Computed values

When the (111) surface of Cu3Ni (Pm-3m) (4.1 Å film) is calculated with WC, the work function is 5.00 eV.
We ran GGA-PBE on the (110) surface plane of bcc Ta (7.0 Å thin film) and found that its work function is 4.76 eV. In the lab, the (110) surface of Ta (Im-3m) shows a work function of 4.8 eV (bcc, (110) face).
We ran r2SCAN+SOC on a (10-11) slab of ThCu2 (around 10 Å in thickness) and found that its work function is 3.20 eV.
When a (111) slab of NiAs2 (around 10 Å in thickness) is calculated with GGA-PBEsol, the work function is 4.81 eV.
When the (11-20) surface plane of rhombohedral NbVCO (R3m, No. 160) (4.6 Å thin film) is calculated with r²SCAN, the work function is 3.58 eV.
We ran GGA-PBEsol on the (0001) surface plane of hexagonal Mn3Ge (P63/mmc, No. 194) (8.2 Å thin film) and found that its work function is 4.70 eV.
When the (110) surface of In2TeSe (P4/mmm) (6.1 Å film) is calculated with GGA-PBE, the work function is 4.52 eV.
When the (010) surface plane of orthorhombic CoNiGeSi (Pmc21, No. 26) (11.6 Å thin film) is calculated with LDA, the work function is 4.34 eV.
We ran RPBE on a (110) slab of CoFe (around 8 Å in thickness) and found that its work function is 4.50 eV.
When the (100) surface plane of orthorhombic NiSi (Pmmn, No. 59) (8.9 Å thin film) is calculated with GGA-PBE, the work function is 4.76 eV. Experiment gives NiSi (Pnma) a work function of 4.82 eV.
When the (100) surface plane of tetragonal LaIrSi3 (I4mm, No. 107) (8.5 Å thin film) is calculated with r2SCAN+rVV10, the work function is 4.15 eV.
We ran WC on the (010) surface plane of orthorhombic IrGe (Pnma, No. 62) (3.6 Å thin film) and found that its work function is 4.69 eV.
When a (110) film of InN (about 8 Å thick, with Ga for the outermost In) is calculated with GGA-PBEsol, the work function is 5.24 eV.
When the (10-10) surface of HfTa2C3 (P-3m1) (5.5 Å film) is calculated with GGA-PBEsol, the work function is 4.59 eV.
We ran GGA-PBEsol on the (110) surface plane of CsCl-type SiCo (13.8 Å thin film) and found that its work function is 4.90 eV. In experiments on SiCo (P213), the work function is 4.87 eV (polycrystal).
We ran GGA-PBE on the (111) surface plane of beta-Co (22.1 Å thin film) and found that its work function is 5.09 eV. As measured, Co (fcc, Fm-3m) has a work function of 5 eV.
We ran WC on the point defect Cd_{Bi} (site 2 of 2) in a sheet of ScBi2SbTe6 (substitution level 1/4) (remark: doubtful) and found that its work function is 5.14 eV.
We ran LDA on the (0001) surface plane of trigonal Au2Cu (P-3m1, No. 164) (13.2 Å thin film) and found that its work function is 5.24 eV.
When a (010) film of CoB (about 11 Å thick, with C for the outermost B) is calculated with GGA-PBE, the work function is 4.06 eV.
When the (10-11) surface plane of hexagonal close-packed Al (10.9 Å thin film) is calculated with GGA-PBEsol, the work function is 4.15 eV. Experimentally, Al (Fm-3m) has a work function of 4.08 eV (approximate, electrode metal).
We ran GGA-PBE on the (0001) surface plane of hexagonal Mn3Ir (P63/mmc, No. 194) (8.0 Å thin film) (remark: doubtful) and found that its work function is 4.99 eV.
We ran GGA-PBEsol on the (100) surface plane of orthorhombic HfMoSi (Pnma, No. 62) (10.4 Å thin film) and found that its work function is 3.41 eV.
We ran LDA on a (100) film of AlCu (about 11 Å thick, with In for the outermost Al) and found that its work function is 4.42 eV.
We ran GGA-PBEsol on the (111) surface plane of cubic Cu (Fm-3m, No. 225) (16.8 Å thin film) and found that its work function is 4.87 eV. Measurements on it find a work function of 4.94 eV (fcc, single crystal, (111) face, photoemission).
We ran rev-vdW-DF2 on a sheet of Fe2AsCl (P4mm) (1 layer) (remark: doubtful) and found that its work function is 5.01 eV.
We ran SCAN on the (0001) surface plane of α-Ti (18.6 Å thin film) and found that its work function is 4.56 eV. In the lab, it shows a work function of 4.45 eV (hcp, (0001) face).
When the (11-20) surface plane of rhombohedral LiCrSSe (R3m, No. 160) (5.4 Å thin film) is calculated with GGA-PBE, the work function is 4.55 eV.
When the (11-20) surface of TaVN2 (P-6m2) (4.3 Å film) is calculated with r²SCAN, the work function is 4.08 eV.
We ran r2SCAN+SOC on the (100) surface plane of MnP-type IrSi (Pnma, No. 62) (16.7 Å thin film) and found that its work function is 5.07 eV. As measured, IrSi (Pnma) has a work function of 5.08 eV (photoemission in UHV).
When the (100) surface plane of orthorhombic Co2NiSi6 (Immm, No. 71) (3.8 Å thin film) is calculated with GGA-PBEsol, the work function is 4.80 eV.
When a (110) slab of CoPt (thickness of about 11 Å, with substitution of the outermost Pt by Al) is calculated with GGA-PBEsol, the work function is 4.63 eV.
When the (11-20) surface plane of hexagonal MoRh (P-6m2, No. 187) (5.5 Å thin film) is calculated with GGA-PBE, the work function is 4.44 eV.